CsSCN (001) [Pnma], S termination above Cs; r²SCAN+rVV10; calculated forbidden gap width at the crystal surface: 4.65 eV
Zn2SeS [R3m], point defect v_Se; HSE; trap level E_t − E_v (2+/0): 1.26 eV; trap depth E_c − E_t (2+/0): 1.36 eV; trap level E_t − E_v (0/2-): 2.56 eV; trap depth E_c − E_t (0/2-): 0.06 eV
Na2BeB2O5 [C2/c], point defect N_O, 4e Wyckoff site, (x, y, z) = (0, 0.43, 0.25); HSE; trap level E_t − E_v (3+/+): 0.08 eV; trap depth E_c − E_t (3+/+): 6.69 eV; trap level E_t − E_v (+/0): 1.05 eV; trap depth E_c − E_t (+/0): 5.71 eV; trap level E_t − E_v (0/-): 3.24 eV; trap depth E_c − E_t (0/-): 3.52 eV
C14H14N12O6Zn [P-1], point defect F_O, 2i site, fractional coordinates 0.31, 0.17, 0.0, in equilibrium with the competing phases the host would decompose into; r²SCAN+rVV10 with HSE06 band edges (remark: further charges may be stable); defect formation energy at mid-gap: 0.82 eV
BAs [F-43m], migration of the titanium interstitial, zinc-blende, q = +1, unpaired electrons: 3; r²SCAN (remark: If the spin changes on the way, to 1 unpaired electrons, the barrier in r2SCAN could be as low as 2.75 eV; If the spin changes on the way, to 1 unpaired electrons, the barrier in HSE06 could be as low as 2.76 eV); E_m (3D): 3.35 eV
MgGa2SiN4 [I-42m], C on N's site; DD-RSH-CAM; trap level E_t − E_v (0/-): 2.50 eV; trap depth E_c − E_t (0/-): 2.32 eV
UH8C14O6 (100) [C2/m], O termination above 4 H; r²SCAN+rVV10; E_cleav: 14.3 meV Å⁻²; azimuthally averaged tensile surface stress: 0.0 N/m
CdZn7Se8 [F-43m], (210) surface, ending in 2 Se (out of 3 Se) over 4 Zn, from the bulk band edges; HSE; ionization energy: 6.81 eV
wurtzite AlN, (Mg_Al + Zn_Al) complex; r²SCAN; trap level E_t − E_v (+/0): -0.17 eV; trap level E_t − E_v (0/-): 0.32 eV; trap level E_t − E_v (-/2-): 1.34 eV
Ba3Pt4In4 (001) [Immm], Ba termination above 2 In and, on the other side, BaPt2 termination above Ba; r²SCAN; mean specific surface energy: 0.77 J/m^2; average of the principal surface stresses (mean of both faces, tension positive): 0.2 N/m
Na3Bi [P-3c1], point defect v_Na, on the 12g position, fractional coordinates 0.02, 0.35, 0.42; HSE; trap level E_t − E_v (0/-): 0.07 eV; trap depth E_c − E_t (0/-): 0.16 eV
cubic CaF2, point defect La_Ca; HSE (remark: the host may rearrange around La_Ca(-2); some electrons of La_Ca(-2) may be the host's own; a lower state of La_Ca(-2) may be missing; shallow levels aren't counted); minimum stable defect charge q: -2 e
TlAlGeS3 [P21/m], Tl vacancy; DD-RSH-CAM; trap level E_t − E_v (0/-): 0.01 eV; trap depth E_c − E_t (0/-): 1.20 eV
SrCaMgSbAs [Cmc21], point defect Li_Ca; r²SCAN+rVV10 with HSE06 band edges; trap level E_t − E_v (0/-): 0.05 eV; trap depth E_c − E_t (0/-): 1.51 eV
Sr4Al6O12Te [I-43m]; r²SCAN; formation energy per atom: -3.23 eV/atom
ErCuS2 [Pnma], point defect Er_i, in the growth limit that most favours this defect; r²SCAN with HSE06 band edges; defect formation energy at mid-gap: 3.43 eV
Mg2Si2As3P [C2], point defect v_As, at (0, 0.7, 0), Wyckoff 2a; r²SCAN with HSE06 band edges; trap level E_t − E_v (3+/2+): 0.16 eV; trap depth E_c − E_t (3+/2+): 1.67 eV; trap level E_t − E_v (2+/+): 0.21 eV; trap depth E_c − E_t (2+/+): 1.62 eV; trap level E_t − E_v (+/0): 0.71 eV; trap depth E_c − E_t (+/0): 1.13 eV
MgZn7O8 (11-20) [P3m1], Zn4O4 termination above MgZn3O4, from the bulk band edges; HSE; electron affinity (EA): 4.31 eV
ZrNb2C2 (011) [Immm], Nb termination above C; r²SCAN; surface relaxation Δz of the outer Nb atoms (relative to the slab center, outward positive): -0.13 angstrom
BaPd5 [P6/mmm], neutral point defect v_Pd, under palladium-rich conditions, on the 2c site at fractional coordinates 1/3, 2/3, 0; r²SCAN; formation energy before relaxation: 0.88 eV; change in total magnetic moment: 0.0 μB
erbium pyrogermanate (Er2Ge2O7), point defect v_Er; r²SCAN with HSE06 band edges; luminescence band width at room temperature for capture of an electron by the defect with charge -2: 0.74 eV
MoTe2 [P-6m2], O on Te's site, site 2g at 0 0 0.4, in the growth that favours it most; r²SCAN+rVV10 with HSE06 band edges; defect formation energy at mid-gap: 1.05 eV
CaGa2As2 (10-11) [R-3m], Ga termination above As, from the bulk band edges; HSE; ionization energy: 3.27 eV
smirnite (Bi2O2(TeO3)); r²SCAN+rVV10; calculated direct gap E_g,dir with spin-orbit coupling included: 2.41 eV; vs experiment: band gap 3.21 eV